DFT results

According to r2SCAN, YMgAlGeO6 (Ibca, orthorhombic) has a formation energy of -2.98 eV/atom.

At the HSE06+D3 level, (NH4)8IrO4(IO4)7 (P-4, tetragonal) shows a formation energy of -0.39 eV/atom.

At the r2SCAN level, LuAu3O6 (C2/m) shows a formation energy of -1.11 eV/atom.

According to r2SCAN-L, TiRh3Al2 (P4/nmm) has a formation energy of -1.01 eV/atom.

According to r2SCAN, Ba2(SO4)2·H2O (P31) has a formation energy of -2.13 eV/atom.

According to r2SCAN, Na9CaZr24N36 (sodium calcium zirconium nitride) (Pm, monoclinic) has a formation energy of -1.60 eV/atom.

According to r2SCAN, intermetallic Zr6Ru6OsAl (R-3, rhombohedral) has a formation energy of -0.72 eV/atom.

According to r2SCAN, Zr2GeAs (Cmcm, orthorhombic) has a formation energy of -1.06 eV/atom.

According to r2SCAN+rVV10, MgGaOSCl (P-3m1, trigonal) has a formation energy of -1.84 eV/atom.

According to r2SCAN, YZn(PO4)(SO4) (I-4m2) has a formation energy of -2.35 eV/atom.

At the HSEsol level, AgAl27Sn14Te14 (silver aluminum tin telluride) (P1, triclinic) shows a formation energy of -0.14 eV/atom.

At the r2SCAN level, intermetallic Ho2ScNi2 (R-3, rhombohedral) shows a formation energy of -0.37 eV/atom.

According to HSE06, Cu4TiS4 (I-42m) has a formation energy of -0.76 eV/atom.

At the r2SCAN level, Pb2YTaO6 (lead yttrium tantalum oxide) (C2/c, monoclinic) shows a formation energy of -2.60 eV/atom.

At the r2SCAN+U level, LTO La2NiO4 shows a formation energy of -3.04 eV/atom.

At the r2SCAN level, Sc9Al4N6 (scandium aluminum nitride) (C2/m, monoclinic) shows a formation energy of -1.50 eV/atom.

According to r2SCAN, MgMoN2 (magnesium molybdenum nitride) (R3m, rhombohedral) has a formation energy of -1.03 eV/atom.

At the HSE06 level, CuBeGa2Si3BN8 (Pc, monoclinic) shows a formation energy of -0.85 eV/atom.

According to r2SCAN, intermetallic TiBeGa (P6_3/mmc, hexagonal) has a formation energy of -0.42 eV/atom.

At the r2SCAN level, Li4Ca3Ge2N6 (C2/m, monoclinic) shows a formation energy of -0.82 eV/atom.

At the r2SCAN+rVV10 level, CaTa2F12 (P21) shows a formation energy of -3.68 eV/atom.

At the r2SCAN+rVV10 level, Cd31ReTe24Se8 (Cmm2, orthorhombic) shows a formation energy of -0.49 eV/atom.

According to r2SCAN, hexagonal vanadium disilicide has a formation energy of -0.47 eV/atom. Experiment gives VSi2 (P6222) a formation enthalpy of -112 kJ/mol (give or take 0.021, by high-temperature calorimetry).

According to HSE06, ZnTiMoO6 (zinc titanium molybdenum oxide) (Pbcn, orthorhombic) has a formation energy of -2.23 eV/atom.